DFT results

formula	symmetry	method	result	measured
Mg2InSbSe2	Imm2	r2SCAN meta-GGA	formation enthalpy -0.93 eV/atom	-
Bi₂GeTe₄	R3̄m, #166	optB88-vdW	volume 33.3 Å³ per atom	volume = 29.61 Å³/atom (diffraction)